Calculated properties

r²SCAN gives post-perovskite calcium metastannate a mean phonon frequency (Ca) of 223 cm-1, a mean phonon frequency (Sn) of 212 cm-1 and a mean phonon frequency (O) of 430 cm-1. r²SCAN predicts that disodium peroxide (Na2O2) (P-62m) (remark: without LO-TO splitting) has a top optical phonon of 861 cm-1. In the lab, Na2O2 (P-62m) shows a highest zone-centre phonon of 794 cm⁻¹ (powder, Raman).